{"formula": "CaCd2P2", "sg": "P-3m1", "xc": "r2SCAN meta-GGA", "bulk modulus [GPa]": 62}
{"formula": "Bi2O2Se (bismuth oxyselenide)", "sg": "I4/mmm", "xc": "HSEsol", "volume [Å³/atom]": 17.9, "experimental value": "volume 18.49 Å³/atom (diffraction)"}